Simulation summary

DFT (LDA) predicts that a two-dimensional crystal of AuHO2 has a theoretical band gap of 1.29 eV.
DFT-PBE predicts that intermetallic PtNiCu2Al4 (Pmm2) (shear strain of +4.5% between the [001] and [010] directions) (remark: doubtful) has a shear stress of 1.018 GPa.
rev-vdW-DF2 predicts that the lead zinc telluride PbZnTe2 (P-6m2) has an energy of formation of -0.14 eV/atom.
DFT (LDA) predicts that AlBN2 (R3m) has a volume of 8.0 Å³/atom.
DFT (LDA) gives PtNi3Si4 (Pm) a density of states within about 0.2 eV of the Fermi level of 0.269 states/eV per atom.
DFT-PBE gives the barium cobalt silicide BaCoSi (P21/c) a largest spin moment on one atom of 0.000 μB.
DFT-PBE gives the zirconium nitride ZrN (P63/mmc) a volume of 12.1 Å³/atom. Experiment gives ZrN (Fm-3m) a volume of 11.99 Å³/atom (diffraction).
DFT-PBE predicts that HfPtS4 (P2/m) (+2% uniaxial strain along [100]) has a theoretical band gap of 0.73 eV.